{"formula": "BaCu2O3", "sg": "I41/amd", "xc": "r²SCAN+U", "calculated direct gap E_g^dir [eV]": 1.56}
{"formula": "Hf2MoO7", "sg": "P21/c", "xc": "r²SCAN+rVV10", "calculated direct gap E_g^dir [eV]": 2.70}
{"formula": "SnMoO4", "sg": "C2/c", "xc": "hybrid DFT (HSE06)", "calculated direct gap E_g^dir [eV]": 2.85}
{"formula": "BiNbO4", "sg": "C2/c", "experiment": "BiNbO4 (P-1): optical gap 3.36 eV (at an unstated temperature, by diffuse reflectance, on a polycrystal)", "xc": "hybrid DFT (HSE06)", "calculated direct gap E_g^dir [eV]": 3.82}